gamma-CsPbI3 was studied in mTASK, where its calculated energy gap equals 4.0 eV.

monoclinic SnPTe3 (P21/m) (fixed SnAsTe3 cell) was studied in DFT-PBEsol, where its calculated energy gap equals 0.0 eV.

C22H4F8O2 (P-1) (at 4 GPa) was studied in PBEsol+D3(BJ), where its calculated energy gap equals 1.4 eV.

Within HSE12s, YLuIn2Al4 (P4/mmm) is found to have a calculated energy gap of 0.0 eV.

In the lab, BaTiSe3 (P31c) shows a band gap of 0.2 eV (lowest absorption edge in polarised infrared transmission). tetragonal BaTiSe3 (I4/mcm) was studied in DFT-PBEsol, where its calculated energy gap equals 0.0 eV.

Within HLE17, triclinic Sc2SO5 (P1) (at p = 5 GPa) is found to have a calculated energy gap of 3.7 eV.

Within AM05, rhombohedral SrPd4O8 (R-3m) ((0001)-plane biaxial strain: +1.5%) is found to have a calculated energy gap of 0.0 eV.

Within DFT (LDA), cubic YGaO3 (Pm-3m) (fixed LaGaO3 cell) is found to have a calculated energy gap of 2.6 eV.

Within TM, AgCu8 (P-31m) (-0.5% uniaxial strain along [1-100]) is found to have a calculated energy gap of 0.0 eV.

Within SOGGA, tetragonal Co4Ni5 (I4/mmm) is found to have a calculated energy gap of 0.0 eV.

rhombohedral Ba2LaRuO6 (R-3) (uniaxial [0001] strain of +3%, laterally clamped) was studied in MGGAC, where its calculated energy gap equals 1.3 eV.

orthorhombic Cd2CuHgTe4 (Pmm2) was studied in DFT-HSE06, where its calculated energy gap equals 0.0 eV.

trigonal Ba2Li6In (P-3m1) was studied in r²SCAN+D4+SOC, where its calculated energy gap equals 0.0 eV.

orthorhombic LaLu2O4 (Cmcm) was studied in DFT-PBEsol, where its calculated energy gap equals 0.0 eV.

rhombohedral NiGeO3 (R32) (ordered, space group R32, 75% unlike pairs) was studied in DFT-HSE06, where its calculated energy gap equals 3.5 eV.

Within DFT-HSE06, triclinic ordered RbSbS0.5Se1.5 (P1) is found to have a calculated energy gap of 2.2 eV.